Simulation summary

compound & symmetry & system & method & remark & result & measured \\
\hline
Sn$_{2}$Si$_{5}$C$_{6}$Ge & P1, No. 1 & neutral Ge-on-Si antisite (GeSi) (site 3 of 5), supercell of 28 atoms & r2SCAN & - & density of states within about 0.4 eV of the Fermi level 0.091 states/eV per atom & - \\
Bi$_{2}$NiO$_{6}$ & Pnnm, No. 58 & neutral Ni monovacancy (VNi), supercell size: 36 atoms, reference: pure elements & HSE06 & doubtful: it includes the strain energy of another functional's geometry & defect formation energy 5.54 eV & - \\
CrB-type MnB (001) & - & 4.4-Å-thick slab & HSE06 & doubtful: it includes the strain energy of another functional's geometry & surface energy 2.59 J/m² & - \\
RhTi$_{2}$ & I4/mmm, No. 139 & Li-for-Rh substitution (LiRh), on 1 of 9 sublattice sites & SG4 & - & substitution energy 2.28 eV & - \\
Fe$_{3}$Si$_{4}$ (010) & C2/m, No. 12 & 3.6-Å-thick slab & LDA+SOC & - & work function 4.88 eV & - \\
alpha-Sn & Fd-3m & (311) surface, 7.9 Å film, hydrogen-capped & HSE06 & doubtful: it includes the strain energy of another functional's geometry & surface energy relative to the bulk and H2 molecules 0.550 J/m² & - \\
FeMn$_{2}$Hf$_{3}$ (101) & P4/mmm, No. 123 & 11.8-Å-thick slab & HSE06 & - & calculated band gap 0.00 eV & - \\
CaBaAs$_{2}$ (11$\bar{2}$0) & P$\bar{6}$m2, No. 187 & 11.8-Å-thick slab & r2SCAN & - & mean distance to the nearest neighbour 2.820 Å; distance between the film's outermost nuclei 9.630 Å; shortest distance between two atoms 2.528 Å & - \\
In2Al2P3As & Fmm2 & - & DD-RSH-CAM & - & calculated widest gap near the Fermi level 2.081 eV; calculated gap between filled and empty levels 2.081 eV & - \\
AlGaAg$_{2}$O$_{4}$ & I$\bar{4}$, No. 82 & Zn-for-Ga substitution (ZnGa), on 1 of 4 sublattice sites & r2SCAN & - & substitution energy 2.76 eV & - \\
YbNiC2 & Amm2 & (010) surface, 4.5 Å film & PBEsol & doubtful & distance between the film's outermost nuclei 3.141 Å; shortest distance between two atoms 1.337 Å & - \\
MoZrTi$_{2}$Se$_{8}$ & C2/m, No. 12 & 2D sheet, 1 ML & HSEsol & - & largest spin moment on one atom 1.818 μB & - \\
Sc$_{3}$CF$_{3}$ & R$\bar{3}$, No. 148 & 2D sheet, 1 ML & r2SCAN+D3(BJ) & - & calculated band gap 0.00 eV & - \\
beta-AlAgO$_{2}$ & - & Ta-for-Ag substitution (TaAg), on 1 of 8 sublattice sites & RS-DDH+SOC & - & calculated widest gap near the Fermi level 1.371 eV; calculated gap between filled and empty levels 1.371 eV & undoped AlAgO2 (Pna21): band gap 2.83 eV \\
Cu10Sn3 & P63/m & Au substituting for Cu (site 2 of 4), 1 in 20 & HSEsol & - & density of states within about 0.4 eV of the Fermi level 0.178 states/eV per atom & - \\
Cs$_{2}$NH$_{5}$ (010) & Cm, No. 8 & 10.9-Å-thick slab & HSE06 & - & calculated band gap 3.10 eV & - \\